Formula & Space group & experiment & Theory & Remark & Result \\
\hline
Mg3AsSb & Pmm2, orthorhombic & - & PBEsol & - & shear modulus (VRH average) 21.34 GPa; modulus of elasticity (Hill average) 54.85 GPa; ν (Hill average) 0.285 \\
WMoNi4 & C2/m & - & PET-OMat-S (machine-learned potential) & - & shear modulus (VRH average) 101.4 GPa; modulus of elasticity (Hill average) 265.3 GPa \\
Cd3HgTe4 & P-43m, cubic & - & PBEsol & - & shear modulus (VRH average) 13.86 GPa; modulus of elasticity (Hill average) 37.42 GPa; mixing energy relative to HgTe and CdTe in the F-43m structure 3.371 meV/atom; ν (Hill average) 0.350; longitudinal wave velocity of the polycrystalline aggregate 3.076 km/s; aggregate shear-wave velocity VS 1.478 km/s \\
Ga3Al3As3SbP2 & P31m & - & MACE-MPA-0+D3(BJ) (machine-learned potential) & - & shear modulus (VRH average) 35.59 GPa; modulus of elasticity (Hill average) 93.23 GPa; maximum zone-centre phonon frequency ω_max of the modelled cell 389.9 cm⁻¹; mixing energy relative to GaAlAsSb and GaAlAsP in the P3m1 structure -10.53 meV/atom; ν (Hill average) 0.309; empirically predicted hardness HV 5.375 GPa \\
Zn2InGaAl2O8 & C2/m, monoclinic & - & MACE-MPA-0+D3(BJ) (machine-learned potential) & - & shear modulus (VRH average) 78.69 GPa; modulus of elasticity (Hill average) 205.2 GPa; maximum zone-centre phonon frequency ω_max of the modelled cell 661.1 cm⁻¹; mixing energy relative to ZnInAlO4 and ZnGaAlO4 in the Imma structure 7.205 meV/atom \\
In5GaAs2PSb3 & Pm, monoclinic & - & PET-MAD-S 1.6 (machine-learned potential) & - & shear modulus (VRH average) 24.41 GPa; modulus of elasticity (Hill average) 63.12 GPa; maximum zone-centre phonon frequency ω_max of the modelled cell 295.3 cm⁻¹; mixing energy relative to In5GaAs3Sb3 and In5GaP3Sb3 in the Pm structure -2.064 meV/atom \\
Pt2CoNi5 & Immm, orthorhombic & - & MACE-MPA-0 (machine-learned potential) & - & shear modulus (VRH average) 96.39 GPa; modulus of elasticity (Hill average) 252.2 GPa; maximum zone-centre phonon frequency ω_max of the modelled cell 268.4 cm⁻¹; mixing energy relative to PtNi3 and PtCo3 in the Cmmm structure 8.59 meV/atom; ν (Hill average) 0.308; longitudinal wave velocity of the polycrystalline aggregate 5.282 km/s \\
Nb2Cr2CN & P4mm, tetragonal & - & SevenNet-0 (machine-learned potential) & - & shear modulus (VRH average) 72.36 GPa; modulus of elasticity (Hill average) 198.5 GPa; C11 342.0 GPa; C12 273.2 GPa; C13 191.2 GPa; C33 337.2 GPa \\
YRe2GeC & Cmcm, orthorhombic & - & MACE-MPA-0 (machine-learned potential) & - & shear modulus (VRH average) 45.50 GPa; modulus of elasticity (Hill average) 124.8 GPa; maximum zone-centre phonon frequency ω_max of the modelled cell 837.2 cm⁻¹; ν (Hill average) 0.372; longitudinal wave velocity of the polycrystalline aggregate 4.465 km/s; aggregate shear-wave velocity VS 2.017 km/s \\
Li7Au2N3 & R-3m, rhombohedral & - & PBE & - & shear modulus (VRH average) 38.57 GPa; modulus of elasticity (Hill average) 96.96 GPa; C11 106.6 GPa; C12 29.77 GPa; C13 25.04 GPa; C33 269.4 GPa \\
ZrO2 & P42/nmc & Young's modulus = 200 GPa (TZP ceramic); ZrO2 (monoclinic, P21/c): shear modulus = 97 GPa (polycrystal, extrapolated to zero porosity) & PBE & - & shear modulus (VRH average) 46.97 GPa; modulus of elasticity (Hill average) 128.6 GPa; C11 335.8 GPa; C12 210.9 GPa; C13 52.17 GPa; C33 248.0 GPa \\
ZrFe6Si3Ge3 & P3m1, trigonal & - & MACE-MPA-0 (machine-learned potential) & not the ground state & shear modulus (VRH average) 91.21 GPa; modulus of elasticity (Hill average) 228.0 GPa; maximum zone-centre phonon frequency ω_max of the modelled cell 377.8 cm⁻¹; mixing energy relative to ZrFe6Ge6 and ZrFe6Si6 in the P6/mmm structure 14.77 meV/atom; ν (Hill average) 0.250; longitudinal wave velocity of the polycrystalline aggregate 6.194 km/s \\
Ba2SrHf2TiO9 & Cmmm, orthorhombic & - & MACE-MPA-0 (machine-learned potential) & - & shear modulus (VRH average) 97.52 GPa; modulus of elasticity (Hill average) 243.8 GPa; maximum zone-centre phonon frequency ω_max of the modelled cell 770.5 cm⁻¹; ν (Hill average) 0.250; longitudinal wave velocity of the polycrystalline aggregate 6.380 km/s; aggregate shear-wave velocity VS 3.683 km/s \\
Cu3AgCl4 & P-43m, cubic & - & GFN1-xTB (tight binding) & - & shear modulus (VRH average) 10.11 GPa; modulus of elasticity (Hill average) 28.59 GPa; maximum zone-centre phonon frequency ω_max of the modelled cell 246.4 cm⁻¹; mixing energy relative to CuCl and AgCl in the F-43m structure -6.924 meV/atom; ν (Hill average) 0.414; longitudinal wave velocity of the polycrystalline aggregate 4.098 km/s \\
In2Ga5P7 & R3m, rhombohedral & - & PET-OMat-S (machine-learned potential) & - & shear modulus (VRH average) 41.29 GPa; modulus of elasticity (Hill average) 103.4 GPa; C11 128.7 GPa; C12 40.72 GPa; C13 34.79 GPa; C33 148.3 GPa \\
WC-type ZrS & - & - & PET-MAD-S 1.6 (machine-learned potential) & - & shear modulus (VRH average) 101.8 GPa; modulus of elasticity (Hill average) 241.5 GPa; C11 216.3 GPa; C12 56.15 GPa; C13 77.32 GPa; C33 327.7 GPa \\
MnFeNi & I4mm, tetragonal & MnFeNi (alloy, Fm-3m): shear modulus = 76.1 GPa (293 K) & MACE-MPA-0 (machine-learned potential) & - & shear modulus (VRH average) 75.05 GPa; modulus of elasticity (Hill average) 184.2 GPa; C11 234.8 GPa; C12 9.89 GPa; C13 86.68 GPa; C33 177.2 GPa \\
LuNbS6 & Pm, monoclinic & - & SevenNet-l3i5+D3(BJ) (machine-learned potential) & - & shear modulus (VRH average) 17.43 GPa; modulus of elasticity (Hill average) 45.50 GPa; ν (Hill average) 0.305 \\
MoW2O9 & Cmmm, orthorhombic & - & PET-OMAD-S (machine-learned potential) & - & shear modulus (VRH average) 108.0 GPa; modulus of elasticity (Hill average) 268.2 GPa; maximum zone-centre phonon frequency ω_max of the modelled cell 946.3 cm⁻¹; ν (Hill average) 0.242; longitudinal wave velocity of the polycrystalline aggregate 7.522 km/s; aggregate shear-wave velocity VS 4.391 km/s \\
TiNbC2 & P4/mmm, tetragonal & - & PBEsol & - & shear modulus (VRH average) 221.9 GPa; modulus of elasticity (Hill average) 532.7 GPa; ν (Hill average) 0.200; longitudinal wave velocity of the polycrystalline aggregate 9.533 km/s; aggregate shear-wave velocity VS 5.836 km/s; Debye temperature ΘD from the average sound velocity 876.0 K \\
PdIn4 & Ccce, orthorhombic & - & MACE-MPA-0 (machine-learned potential) & - & shear modulus (VRH average) 5.90 GPa; modulus of elasticity (Hill average) 16.90 GPa; maximum zone-centre phonon frequency ω_max of the modelled cell 144.5 cm⁻¹; ν (Hill average) 0.432; longitudinal wave velocity of the polycrystalline aggregate 2.538 km/s; aggregate shear-wave velocity VS 0.877 km/s \\
ZnSnPAs & Cc, monoclinic & - & PBE & - & shear modulus (VRH average) 34.79 GPa; modulus of elasticity (Hill average) 87.31 GPa; ν (Hill average) 0.255; longitudinal wave velocity of the polycrystalline aggregate 4.653 km/s; aggregate shear-wave velocity VS 2.669 km/s \\
In2Ga3As5 & C2, monoclinic & - & PBEsol & - & shear modulus (VRH average) 33.69 GPa; modulus of elasticity (Hill average) 85.50 GPa; ν (Hill average) 0.269; empirically predicted hardness HV 5.088 GPa; longitudinal wave velocity of the polycrystalline aggregate 4.433 km/s; aggregate shear-wave velocity VS 2.493 km/s \\
Zn3Cd2HgS6 & P1 & - & PET-OMat-S (machine-learned potential) & - & shear modulus (VRH average) 23.04 GPa; modulus of elasticity (Hill average) 61.15 GPa; maximum zone-centre phonon frequency ω_max of the modelled cell 305.5 cm⁻¹; mixing energy relative to ZnHgS2 and ZnCdS2 in the Cm structure 0.459 meV/atom; ν (Hill average) 0.327; longitudinal wave velocity of the polycrystalline aggregate 4.288 km/s \\